Calculated properties

Na2CuPO4 [No. 7] / DFT (r2SCAN) / magnetization M 0.00 μB per atom
GdYI6 [No. 146] / r2SCAN+rVV10 / heat of formation -1.61 eV atom⁻¹
GdPd2Au2 [No. 12] / DFT (r2SCAN) / first-step N2 uptake by mass 1.0 %
Th3Ti2SiO12 [C2/c] / DFT (r2SCAN) / heat of formation -3.68 eV atom⁻¹
CuN2I [No. 31] / DFT (r2SCAN) / heat of formation -0.10 eV atom⁻¹
Cs2PbSn [No. 15] / DFT (r2SCAN) / crystal density 4.89 g/cm3 / energy relative to the most stable decomposition products 11 meV per atom / cohesion energy 2.26 eV atom⁻¹
CePdP [No. 194] / DFT (r2SCAN) / crystal density 7.49 g/cm3 / cohesion energy 5.20 eV atom⁻¹ / density of states at the Fermi level 0.28 per eV per atom
Lu2Co17 [P63/mmc] / DFT (r2SCAN) / magnetization M 1.50 μB per atom [measured: saturation moment per atom 1.453 μB (saturation magnetisation)]
YCd2 [No. 65] / DFT (r2SCAN) / G-modulus 22 GPa / Young's modulus 59 GPa
Ag2CrS3 [No. 36] / r2SCAN+rVV10 / heat of formation -0.35 eV atom⁻¹
Sr2InSbO6 [No. 14] / an optimally tuned hybrid with spin-orbit coupling / computed E_gap 4.31 eV [measured: band gap 4.2 eV (powder, diffuse reflectance)]
Be4O(SO4)3 [No. 215] / DFT (PBE) / heat of formation -1.85 eV atom⁻¹
Pr5Pt3Au [No. 193], compare: mixture / PBEsol against the same mixture / PBEsol decomposition energy ΔE_decomp (compound minus competing-phase mixture) 143 meV per atom
YAg2BiSe4 [No. 156] / r2SCAN+rVV10 / heat of formation -0.84 eV atom⁻¹
Rb2FeI4 [No. 11] / r2SCAN+rVV10 / heat of formation -1.12 eV atom⁻¹
Mn2VO6 [No. 136] / B3LYP / computed direct band gap 2.48 eV / crystal density 4.98 g/cm3
Na3Sn2C16 [No. 12] / r2SCAN+rVV10 / crystal density 2.89 g/cm3 / energy relative to the most stable decomposition products 46 meV per atom / cohesion energy 6.38 eV atom⁻¹ / density of states at the Fermi level 0.25 per eV per atom
KNaThF6 [No. 147] / DFT (r2SCAN) / heat of formation -3.87 eV atom⁻¹
Ga2TeS2 [No. 109] / DD-r2SCANH with spin-orbit coupling / computed E_gap 3.29 eV
Na2SiO3 [Cmc21] / r2SCAN0 / atomic volume 12.5 Å³/atom [measured: volume 12.58 Å³/atom (diffraction)]
RbMnClF3 [P-62m] / r2SCAN+U / atomic volume 20.4 Å³/atom
TlF [No. 225] / r2SCAN+rVV10 / crystal density 8.86 g/cm3 / cohesion energy 3.44 eV atom⁻¹ [measured: TlF (Pbcm): density 8.23 g/cm³ (277 K), cohesive energy 582 kJ/mol, or 3.02 eV per atom (heats of formation)]
cubic CsK2Sb / DFT (r2SCAN) / atomic volume 40.3 Å³/atom
KMn4P3 [No. 123] / hybrid DFT (HSE06) / computed direct band gap 1.10 eV
Ba3Dy4O9 [No. 190] / DFT (r2SCAN) / crystal density 7.35 g/cm3 / energy relative to the most stable decomposition products 63 meV per atom
SbOF [No. 14] / DFT (PBE) / magnetization M 0.00 μB per atom
CuAl3TaN5 [No. 160] / hybrid DFT (HSE06) / atomic volume 11.2 Å³/atom
Sc2Be15Zn2 [No. 166] / DFT (PBE) / bulk modulus B 113 GPa
Na3Cr4O8 [R-3m] / DFT (r2SCAN) (remark: the magnetic order is undecided) / magnetization M 0.33 μB per atom
CrMnB [No. 70] / DFT (PBE) / atomic volume 9.1 Å³/atom
CsBeVO4 [No. 216] / r2SCAN+rVV10 / crystal density 3.74 g/cm3 / energy relative to the most stable decomposition products 8 meV per atom / cohesion energy 5.72 eV atom⁻¹
Ba6Pr2Ga4O15 [Cmc21], no spin / DFT (r2SCAN) / atomic volume 15.8 Å³/atom